Computed values

Task: estimate the r²SCAN result for Ti8PdAs4Te8 (R-3m, no. 166).
Answer: bulk modulus K 61 GPa

Q: What does r2SCAN+rVV10 give for ordered Tl3CdBr1.5Cl3.5 (Cm, no. 8)?
A: The calculated direct gap Eg^dir is 2.78 eV.

Q: What does r²SCAN give for VB2 (vanadium boride) (R-3m, no. 166)?
A: The volume per atom is 8.3 Å³ per atom.
In experiments on VB2 (P6/mmm), the volume is 7.93 Å³/atom (295 K, diffraction).

Task: estimate the r2SCAN, with faces that a learned potential relaxed and DFT didn't result for příbramite (CuSbSe2).
Answer: formation energy of a 5 nm nanoparticle from MLIP-relaxed slabs (no DFT relaxation) -0.167 eV per atom

Task: estimate the r2SCAN+rVV10 result for Ni2Cu2Zn3Ge (nickel copper zinc germanide) (Pn-3m, no. 224).
Answer: calculated density 8.87 g/cc, energy above the convex hull of competing phases 51 meV atom⁻¹, cohesive energy of the solid 3.54 eV per atom and total DOS at the Fermi energy 0.31 per eV per atom

Task: estimate the GGA-PBEsol result for a neutral Ti vacancy in Ti7AgGa2 (P4/mmm) (Ti-rich).
Answer: E_f 1.89 eV

Task: estimate the r²SCAN result for a (211) slab of La3Cu3Sb4 (lanthanum copper antimonide) (I-43d, no. 220) (remark: may be polar).
Answer: surface energy γ 1.02 J/m2

Q: What does r2SCAN+rVV10 give for KSi3P2 (C2/m, no. 12)?
A: The elastic shear modulus is 35 GPa and the Young's modulus is 88 GPa.

Task: estimate the r2SCAN+rVV10 result for a (001) slab of RuO2 (ruthenium oxide) (Pnma, no. 62).
Answer: surface energy γ 1.13 J/m2

Q: What does GGA-PBEsol give for WTaBC (Cmcm, no. 63)?
A: The calculated band gap is 0.00 eV.

Q: What does HSE give for Mg2MnN2 (magnesium manganese nitride) (C2/m, no. 12)?
A: The calculated direct gap Eg^dir is 1.25 eV.

Task: estimate the r²SCAN result for the He_i defect in intermetallic IrCuGa3 (P3m1, no. 156).
Answer: ΔM_tot of the cell on adding one He atom 0.00 μ_B

Task: estimate the HSE result for Li10Mg9Ta4O24 (lithium magnesium tantalum oxide) (P1, no. 1).
Answer: calculated band gap 6.14 eV

Task: estimate the r2SCAN+rVV10 result for ordered Mg0.2Hg0.8Se0.2S0.8 (P21, no. 4).
Answer: bulk modulus K 59 GPa

Q: What does r2SCAN+U+rVV10 give for Cu2InO4 (I41/a)?
A: The bulk modulus K is 183 GPa.

Task: estimate the r2SCAN+rVV10 result for SnAs (Pbam).
Answer: volume per atom 30.9 Å³ per atom

Q: What does r2SCAN+rVV10 give for MoSeS (P3m1, no. 156)?
A: The calculated band gap is 0.82 eV.
Experiment gives MoSeS (Janus 1H monolayer, P3m1) an optical gap of 1.75 eV (monolayer, 77 K, photoluminescence).

Task: estimate the r²SCAN result for a (0001) slab of BaBeO2 (barium beryllium oxide) (R-3c, no. 167).
Answer: surface energy γ 0.68 J/m2

Q: What does r2SCAN+rVV10 give for CaGeSi (R-3m, no. 166)?
A: The magnetization M is 0.00 μB per atom.

Task: estimate the r²SCAN result for Al3Pt2Ir6Sc7CsTe2 (Pmmm, no. 47).
Answer: specific surface energy of the easiest face in its most favourable termination 0.26 J/m2 and work function Φ for the most stable facet and termination 0.85 eV

Q: What does r2SCAN+rVV10 give for Te4O9 (R-3, no. 148)?
A: The calculated density is 5.99 g/cc, the energy above the convex hull of competing phases is -5 meV atom⁻¹ and the cohesive energy of the solid is 3.83 eV per atom.
As measured, Te4O9 (R-3) has a density of 5.9 g/cm³ (single crystal).

Task: estimate the r2SCAN+rVV10 result for NaInGeSe4 (P21).
Answer: ΔEf -0.67 eV per atom

Q: What does r²SCAN give for TiRu4Si5 (titanium ruthenium silicide) (P4/mmm, no. 123)?
A: The volume per atom is 13.9 Å³ per atom.

Q: What does r²SCAN give for Pt4SiAs5Se2 (P21, no. 4)?
A: The calculated density is 10.13 g/cc, the energy above the convex hull of competing phases is 41 meV atom⁻¹, the cohesive energy of the solid is 4.46 eV per atom and the total DOS at the Fermi energy is 0.25 per eV per atom.